According to r²SCAN, FeNi3Al2Si2 (P1) has a largest atomic moment of 0.95 μB, a magnetisation of 0.00 T, a size of the spin polarisation at Fermi level of 0.0 % and a lead of parallel spins over the best other order of -8 meV per magnetic atom.
At the r²SCAN level, Mn5Co2PtAs2 (P42/mmc) shows a largest atomic moment of 3.87 μB, a magnetisation of 0.00 T, a size of the spin polarisation at Fermi level of 0.0 % and a lead of parallel spins over the best other order of -154 meV per magnetic atom.
At the r²SCAN+U level, FeKI4 (No. 88) shows a largest atomic moment of 3.85 μB, a magnetisation of 0.00 T and a lead of parallel spins over the best other order of -7 meV per magnetic atom.
According to r²SCAN, WRb2Br6Cl (No. 141) has a largest atomic moment of 0.69 μB, a magnetisation of 0.03 T and a lead of parallel spins over the best other order of 7 meV per magnetic atom.
According to r²SCAN, K2NaFe3Se4 (C2) has a largest atomic moment of 3.25 μB, a magnetisation of 0.00 T and a lead of parallel spins over the best other order of -20.5 meV per magnetic atom.
According to r²SCAN+U, Fe2CoSiO6 (No. 146) has a largest atomic moment of 3.93 μB, a magnetisation of 0.86 T and a lead of parallel spins over the best other order of -58 meV per magnetic atom.
According to r²SCAN+U, FeCoLi3O5 (No. 5) (remark: the magnetic order is undecided) has a largest atomic moment of 3.84 μB, a magnetisation of 0.56 T and a lead of parallel spins over the best other order of 0.0 meV per magnetic atom.
At the r²SCAN+U level, FeCsO2 (No. 15) shows a largest atomic moment of 3.63 μB, a magnetisation of 0.00 T and a lead of parallel spins over the best other order of -176 meV per magnetic atom. Experiment gives FeCsO2 (Pbca) an ordered moment of 3.9 μB (for Fe, neutron powder diffraction).
At the GGA-PBE level, Al2EuCeO6 (No. 225) shows a largest atomic moment of 6.36 μB, a magnetisation of 0.76 T, a size of the spin polarisation at Fermi level of 100 % and a lead of parallel spins over the best other order of 24 meV per magnetic atom.
According to GGA-PBE, Al3FeZr2 (No. 166) has a largest atomic moment of 1.92 μB, a magnetisation of 0.19 T, a size of the spin polarisation at Fermi level of 7 % and a lead of parallel spins over the best other order of 6 meV per magnetic atom.
According to r²SCAN+U, LiMn5O6 (C2/m) has a largest atomic moment of 4.15 μB, a magnetisation of 0.00 T, a size of the spin polarisation at Fermi level of 0.0 % and a lead of parallel spins over the best other order of -42 meV per magnetic atom.
According to r²SCAN+rVV10, Mn2SrSb2 (No. 164) has a largest atomic moment of 4.24 μB and a magnetisation of 0.00 T.
According to r²SCAN, MnTiP (No. 62) has a largest atomic moment of 2.33 μB, a magnetisation of 0.61 T, a size of the spin polarisation at Fermi level of 54 % and a lead of parallel spins over the best other order of 38 meV per magnetic atom.
According to r²SCAN, Rh3GdC (No. 221) (remark: the magnetic order is undecided) has a largest atomic moment of 7.02 μB, a magnetisation of 1.13 T, a size of the spin polarisation at Fermi level of 5 % and a lead of parallel spins over the best other order of -4 meV per magnetic atom. In the lab, it shows a saturation moment per atom of 1.402 μB (cubic perovskite, powder, in a saturating field, SQUID magnetometry).
According to r²SCAN, Li2US3 (C2/m) (remark: the magnetic order is undecided) has a largest atomic moment of 1.91 μB, a magnetisation of 0.19 T, a size of the spin polarisation at Fermi level of 100 % and a lead of parallel spins over the best other order of 1 meV per magnetic atom.
According to r²SCAN, Ir5Co2Lu3B2 (No. 8) has a largest atomic moment of 2.05 μB, a magnetisation of 0.24 T, a size of the spin polarisation at Fermi level of 45 % and a lead of parallel spins over the best other order of 11 meV per magnetic atom.
According to r²SCAN, monoclinic double perovskite MnNiLu2O6 has a largest atomic moment of 2.56 μB, a magnetisation of 0.00 T and a lead of parallel spins over the best other order of -1 meV per magnetic atom. Measurements on it find a saturation moment per atom of 0.52 μB (2.5 K, magnetometry).
According to r²SCAN, Fe3Li8N6 (No. 9) has a largest atomic moment of 2.89 μB, a magnetisation of 0.07 T, a size of the spin polarisation at Fermi level of 49 % and a lead of parallel spins over the best other order of -516.1 meV per magnetic atom.
At the r²SCAN+rVV10 level, antiperovskite PbEu3O shows a largest atomic moment of 6.68 μB, a magnetisation of 1.96 T, a size of the spin polarisation at Fermi level of 96 % and a lead of parallel spins over the best other order of 25 meV per magnetic atom.
According to r²SCAN, CrLiTe2 (No. 227) has a largest atomic moment of 3.23 μB, a magnetisation of 0.37 T and a lead of parallel spins over the best other order of 18 meV per magnetic atom. When CrLiTe2 (P-3m1) is measured, the ordered moment is 3.09 μB (for Cr, 1.8 K, neutron powder diffraction).
At the r²SCAN level, InMnSr2O5 (No. 46) shows a largest atomic moment of 3.08 μB, a magnetisation of 0.00 T and a lead of parallel spins over the best other order of -90 meV per magnetic atom.
According to r²SCAN+U, CsVO2 (I-42d) has a largest atomic moment of 1.37 μB, a magnetisation of 0.00 T and a lead of parallel spins over the best other order of -2 meV per magnetic atom.
At the r²SCAN level, FeSi2 (No. 123) (remark: the magnetic order is undecided) shows a largest atomic moment of 0.18 μB, a magnetisation of 0.05 T, a size of the spin polarisation at Fermi level of 73 % and a lead of parallel spins over the best other order of 0.0 meV per magnetic atom.
At the r²SCAN level, Rb2FeVF6 (I4/mmm) shows a largest atomic moment of 3.38 μB, a magnetisation of 0.08 T and a lead of parallel spins over the best other order of -19 meV per magnetic atom.